α-zirconium, (101̄1)-oriented surface by r2SCAN => WF 3.81 eV [observed: Zr (P63/mmc): work function = 4.05 eV (photoelectric measurement)]